a learned potential, harmonic, on a structure that the potential relaxed and DFT didn't predicts that Ba4CdZnP4 (Cm) has a lowest Γ-point optical phonon frequency from a machine-learned potential (negative if imaginary) of 47 cm⁻¹, a highest Γ-point phonon frequency without LO-TO splitting (machine-learning potential) of 266 cm⁻¹, a lowest cell-doubling zone-boundary phonon frequency (MLIP, imaginary modes shown as negative) of 33 cm⁻¹, a largest imaginary phonon frequency from a machine-learning potential (given as negative, 0 if none) of 0 cm⁻¹, a maximum phonon frequency (machine-learning potential) of 294 cm⁻¹ and a mean phonon frequency ⟨ω⟩ (MLIP) of 145 cm⁻¹. In the lab, Ni3S4 (Fd-3m) shows a volume of 15.10 Å³/atom (diffraction). DFT (r2SCAN) predicts that polydymite (trinickel tetrasulfide) has a cell volume per atom of 14.9 A^3/atom. DFT (r2SCAN) predicts that Sr3Ho4O9 (R3) has a cell volume per atom of 15.9 A^3/atom. G₀W₀@r2SCAN predicts that KLiSe (P4/nmm, tetragonal) (start: r²SCAN) has a minimum direct G0W0 band gap (r2SCAN starting point) of 4.55 eV and a G₀W₀/r²SCAN gap difference Eg(direct) − Eg(fundamental) of 0.00 eV. HSEsol predicts that Be2BPS6 (C2, monoclinic) has a theoretical smallest direct band-gap energy Eg,dir of 3.15 eV and a ρ_calc of 2.57 g/cm^3. DFT (r2SCAN) predicts that RbCrH2O (C2, monoclinic) has a cell volume per atom of 14.1 A^3/atom. DFT (r2SCAN) gives LuGaO2 (P63/mmc) a formation energy per atom of -2.39 eV per atom. DFT (r2SCAN) gives Sr2Mn3AsP3 (Imm2) a cell volume per atom of 20.8 A^3/atom.